First-principles data

At the GFN1-xTB (tight binding) level, CoNi₄Si₁₀ (No. 166) (at 3 GPa) shows a cell volume per atom of 14.3 Å³/atom.
According to PET-OMat-S (machine-learned potential), BaZnF₄ (No. 166) has a cell volume per atom of 15.7 Å³/atom. When BaZnF4 (Cmc21) is measured, the volume is 14.79 Å³/atom (50 K, diffraction).
According to PET-OMAD-S (machine-learned potential), GaAlP2 (P-4m2) (+2.4% biaxial strain in the (110) plane) has a cell volume per atom of 20.8 Å³/atom.
According to MACE-MPA-0 (machine-learned potential), thortveitite-type Cd₂As₂O₇ has a cell volume per atom of 14.5 Å³/atom. As measured, Cd2As2O7 (C2/m) has a volume of 13.55 Å³/atom (293 K, diffraction).
According to GFN1-xTB (tight binding), ZrS2 (P21/c) (-1.2% biaxial strain in the (001) plane) has a cell volume per atom of 20.9 Å³/atom.
According to PBEsol, Sc₂InN₃ (No. 139) has a cell volume per atom of 11.7 Å³/atom.
At the PET-OMat-S (machine-learned potential) level, Ni₃SeO₆ (No. 146) (ε_biax = -0.5% in the (101̄0) plane) (remark: not the ground state) shows a cell volume per atom of 10.0 Å³/atom.
At the rev-vdW-DF2 level, VReS₄ (No. 187) (at 2 GPa) shows a cell volume per atom of 16.2 Å³/atom.
At the r2SCAN level, ordered Ge₀.₁₂₅Si₀.₈₇₅ (No. 156) shows a cell volume per atom of 20.4 Å³/atom.
According to MACE-MPA-0 (machine-learned potential), La₂BiFeO₆ (No. 187) has a cell volume per atom of 16.4 Å³/atom.
At the PBEsol level, Al4PAs3 (R3m) shows a cell volume per atom of 22.3 Å³/atom.
According to PBE, Pt₃NiSi₄ (No. 6) (ε_biax = -1.5% in the (001) plane) has a cell volume per atom of 14.4 Å³/atom.